Calculated properties

With PBEsol, we obtain for Sb substituting for Si in fluorite-type CoSi2 in Fm-3m (1 in 16) a lattice constant a of 5.369 Å, a mean distance from the doped site to its 4 nearest neighbours of 2.400 Å and a change in volume per atom of 3.255 %.
With PBE, we obtain for Pd in Fm-3m a volume of 15.3 Å³ per atom. Experimentally, Pd (Fm-3m) has a volume of 14.75 Å³/atom (diffraction).
With r2SCAN, we obtain for a neutral Si-on-Ge antisite (6-fold site) in Ni₃IrGe₂Si₂ in I4mm, #107 (simulation box of 32 atoms) a density of states within about 0.4 eV of the Fermi level of 0.223 states/eV per atom.
Calculations on Bi-site Cd (3-fold site) in Bi₂InGaO₆ in R3, #146 (1 in every 6 substituted) with PBE (remark: doubtful) yield a lattice constant c of 14.93 Å.
Calculations on Pb₃GeSSeTe₂ in Pmm2, #25 with rev-vdW-DF2 yield a calculated band gap of 0.50 eV.
Calculations on the (11-20) surface of GaAl2AsSb2 in P3m1 (4.3 Å film) with PBE yield an ionization potential of 5.16 eV.
Calculations on In₄GaPAs₄ (112̄0) in R3m, #160 (4.2 Å thick) with PBEsol yield a mean distance to the nearest neighbour of 2.504 Å, a distance between the film's outermost nuclei of 2.824 Å and a shortest distance between two atoms of 2.319 Å.
Calculations on the (100) surface of HfO2 in P42/nmc (14.4 Å film) with PBE yield a surface energy of 1.00 J/m².
Calculations on a neutral Si vacancy defect (site 2 of 4) in HfTiSi₄ in Amm2, #38 (simulation box of 30 atoms) with rev-vdW-DF2 yield a density of states within about 0.4 eV of the Fermi level of 0.284 states/eV per atom.
Calculations on a neutral Zn vacancy defect in zinc silicon nitride in P3m1, #156 (biaxial ε_∥ = -0.75%, (0001) plane in the ordered lattice's basis, cell size 36 atoms) with LDA (remark: doubtful) yield a net spin moment of the cell of 0.187 μB and a largest spin moment on one atom of 0.057 μB.
Calculations on a neutral As-on-In antisite (next to 4 N) in In₃N₂As in P6₃mc, #186 (simulation box of 36 atoms) with PBE yield a mean outward shift of the defect site's first shell of neighbours of -0.030 Å and a largest shift of a host atom of 0.239 Å.
With LDA, we obtain for Ti-site Ag in HfTiC₂ in R3̄m, #166 (1 in every 7 substituted) a substitution energy of 7.05 eV.
Calculations on copper indium oxide (112̄0) in R3m, #160 (7.0 Å thick) with vdW-DF-cx yield an ionization potential of 4.63 eV.
Calculations on ZnGePAs in R3m, #160 with PBEsol yield a density of states within about 0.4 eV of the Fermi level of 0.100 states/eV per atom.
With PBE+D3(BJ), we obtain for a neutral Ti vacancy in β-TiCl3 in P63/mcm (24-atom cell, Ti-rich) a formation energy of 2.46 eV.
With rev-vdW-DF2, we obtain for CuAu-ordered AlGaN₂ a volume of 11.2 Å³ per atom.
With PBEsol, we obtain for B1 aluminium nitride (001) (4.0 Å thick) an electron affinity of 1.98 eV. In experiments on AlN (wurtzite, P63mc), the electron affinity is 1.9 eV (298 K).
With PET-OMat-S (machine-learned potential), we obtain for the (10-10) surface of PdNi in R-3m (6.2 Å film) a surface energy of 1.66 J/m².
Calculations on Ga₂AlAs₃ (112̄0) in P3m1, #156 (8.0 Å thick) with PBE+D3 (remark: doubtful: it includes the strain energy of another functional's geometry) yield a surface energy of 0.79 J/m².
Calculations on Fe₂CoNi₂ (110) in I4/mmm, #139 (5.2 Å thick) with MACE-MPA-0 (machine-learned potential) yield a surface energy of 2.37 J/m².
With LDA, we obtain for the (110) surface of zinc-blende ZnSe in F-43m (7.9 Å film) a mean distance to the nearest neighbour of 2.361 Å, a distance between the film's outermost nuclei of 6.276 Å and a shortest distance between two atoms of 2.350 Å.
With PBEsol, we obtain for NbSiC₂ (112̄0) in R3m, #160 (4.8 Å thick) a surface energy of 1.99 J/m².
Calculations on the (111) surface of L12 Pt3Mn in Pm-3m (9.1 Å film) with PBE yield a surface energy of 1.65 J/m².
With HSE06@PBE, we obtain for the (110) surface of 3C-SiC in F-43m (7.8 Å film, hydrogen-capped) an electron affinity of 2.67 eV.
Calculations on bismuth(V) fluoride in I4/m, #87 with PBE+D3(BJ) yield a calculated band gap of 2.08 eV.
With PBE+D3(BJ), we obtain for a sheet of HfZrO4 in C2/m (1 layer) an ionization potential of 7.85 eV.
Calculations on La₂SSe₂ in P6̄m2, #187 with PBE yield a bulk modulus of 48 GPa.
With LDA, we obtain for the (11-20) surface of La2NiSi3 in P-6m2 (6.0 Å film) a work function of 3.67 eV.
With PBE+D3(BJ), we obtain for a two-dimensional structure of HfZrS₂Te₂ in Pm, #6 (2 monolayers) (remark: doubtful: the k-mesh, or the interpolation on it, may be too coarse) a density of states within about 0.2 eV of the Fermi level of 0.202 states/eV per atom.
With PBEsol, we obtain for TiHfCN (112̄0) in R3m, #160 (7.8 Å thick) a mean distance to the nearest neighbour of 2.087 Å, a distance between the film's outermost nuclei of 6.272 Å and a shortest distance between two atoms of 1.995 Å.
With revPBE, we obtain for a (001)-oriented film of gold dioxide (~7 Å thick, outermost Au replaced by Sb) a density of states within about 0.2 eV of the Fermi level of 0.271 states/eV per atom.
With PBE, we obtain for CsLaNF in R3m, #160 an elastic constant C33 of 74.76 GPa and an elastic constant C44 of 12.84 GPa.